Within PBE, Al2 Fe1 Ni2 Zn1 in Pm, no. 6 (under uniaxial strain of +1% in the [001] direction) is found to have a distance from Al to its farthest first-shell neighbor of 2.972 Å and an avg. transverse strain εT of -0.294 %. V2C in P-3m1 was studied in PBEsol, where its V/N equals 10.6 A^3/atom. Measurements on V2C (Pbcn) find a volume of 10.99 Å³/atom (diffraction). Within PBEsol, Bi2 Fe1 Mn1 O6 in R3, no. 146 ((0001) plane strained biaxially by +3%, remaining dimensions unchanged) is found to have an average distance from each atom to its closest neighbor of 2.042 Å, a minimum first-shell distance around O of 1.954 Å and a distance from O to its farthest first-shell neighbor of 2.150 Å. cubic SrTiO3 in Pm-3m (+4.5% biaxial strain in the (001) plane, other dimensions held) was studied in PBE, where its lowest optical phonon frequency at Γ (imaginary shown as negative) equals -310.9 1/cm and its one-third of the trace of the high-frequency dielectric tensor equals 6.513. When unstrained SrTiO3 (cubic perovskite, Pm-3m) is measured, the electronic permittivity is 5.1 (single crystal, ellipsometry). ordered MgSn0.5Si0.5N2 in I-4, no. 82 was studied in HSE06@PBE, where its calculated direct band gap equals 3.687 eV. Co1 F4 In1 in P-43m, no. 215 was studied in PBE, where its magnetic moment per atom equals 0.37 Bohr magnetons per atom. B3 Ga1 N2 P2 in Pmm2, no. 25 was studied in rVV10, where its unit cell dimension a equals 3.076 Å, its length of lattice vector b equals 6.763 Å, its cell parameter along the c axis equals 5.375 Å, its ρ_calc equals 2.853 g/cm3 and its average distance from each atom to its closest neighbor equals 1.621 Å. C7 Mo6 W1 in P-6m2, no. 187 (external pressure of 2 GPa) was studied in PBEsol, where its V/N equals 10.1 A^3/atom. Within LAK, C1 K1 N1 Se1 in Pbcm, no. 57 is found to have an effective mass of electrons of 0.84 m₀. Within HSE06@PBE, PbAl2HfO6 in I-42m is found to have a calculated direct band gap of 4.587 eV. Zr2PtNiSn2 in R3m was studied in PBEsol, where its unit cell dimension a equals 4.393 Å, its cell parameter along the c axis equals 21.51 Å, its ρ_calc equals 9.335 g/cm3 and its average distance from each atom to its closest neighbor equals 2.648 Å. 10H-SiC in P3m1 (-1% uniaxial strain along [1-100]) was studied in PBE, where its effective mass of electrons equals 0.49 m₀. As measured, unstrained SiC (alpha, wurtzite, P63mc) has an electron mass of 0.6 m_e (300 K).